{"formula": "Al3PSbAs", "sg": "Pmm2", "case": "2 + 2 superlattice", "xc": "GGA-PBEsol", "effective mass of electrons [m_0]": 0.34}
{"formula": "BiSbSe2Te", "case": "isolated sheet, bilayer, 0° twist, Se atop Te", "xc": "revPBE+D3(BJ)", "conduction band minimum below the vacuum level [eV]": 4.52}
{"formula": "InBPSb", "sg": "#156", "xc": "PET-MAD-S 1.6 (machine-learned potential)", "G_H [GPa]": 41.90, "Hill-averaged Young's modulus [GPa]": 106.5, "c11 [GPa]": 140.6, "c12 [GPa]": 45.91, "c13 [GPa]": 32.41, "c33 [GPa]": 195.6}
{"formula": "Pd", "sg": "#225", "xc": "GGA-PBE", "unit cell dimension a [angstrom]": 3.939, "volumetric mass density [g/cm³]": 11.56, "mean nearest-neighbour distance [angstrom]": 2.786, "average distance d_avg from Pd to the 12 nearest atoms [angstrom]": 2.786, "experiment": "a = 3.88 Å, density = 12.02 g/cm³ (at STP)"}
{"formula": "WMoP2Sb2", "sg": "#8", "xc": "MACE-MPA-0 (machine-learned potential)", "bulk modulus K [GPa]": 123}
{"formula": "ordered In0.5Ga0.5Se", "case": "isolated sheet", "xc": "HSEsol", "remark": "doubtful", "conduction band minimum below the vacuum level [eV]": 4.06}
{"formula": "WS2", "case": "isolated sheet, parallel-stacked bilayer, S on top of S", "xc": "PBE+D3(BJ)", "interlayer binding energy E_b of the two sheets [J m-2]": 0.359}
{"formula": "InS", "case": "isolated sheet, double layer, 180° relative rotation, S facing a hollow of the other layer", "xc": "vdW-DF-cx", "conduction band minimum below the vacuum level [eV]": 4.57}
{"formula": "ErThAu2", "sg": "#51", "case": "1:1 superlattice", "xc": "PET-OMat-S (machine-learned potential)", "cell volume per atom [Å³ per atom]": 25.1}
{"formula": "smithsonite (ZnCO3)", "sg": "R-3c", "xc": "SevenNet-l3i5+D3(BJ) (machine-learned potential)", "cell volume per atom [Å³ per atom]": 9.6, "experiment": "volume = 9.39 Å³/atom (diffraction)"}
{"formula": "SiTe2", "case": "isolated sheet, 2L, θ = 180°, Te atop Te", "xc": "PBE+D3(BJ)", "work function φ [eV]": 4.74}
{"formula": "In3GaTe2SeS", "sg": "#156", "case": "3:3 superlattice", "xc": "rev-vdW-DF2", "cell volume per atom [Å³ per atom]": 30.9}
{"formula": "PbCl2", "sg": "#136", "xc": "LDA (VWN)", "effective mass of electrons [m_0]": 0.60}
{"formula": "NbS2", "case": "isolated sheet, bilayer, 0° twist, S atop Nb", "xc": "LDA", "mean density of states in a window of roughly ±0.2 eV centred on E_F [states/eV per atom]": 0.584}
{"formula": "Zn2GeSe2S2", "sg": "#42", "case": "1:1 superlattice", "xc": "LDA", "remark": "doubtful", "effective mass of electrons [m_0]": 0.21}
{"formula": "Mg2Cu2SnSb", "sg": "#31", "case": "2:2 superlattice", "xc": "GGA-PBEsol", "cell volume per atom [Å³ per atom]": 19.4}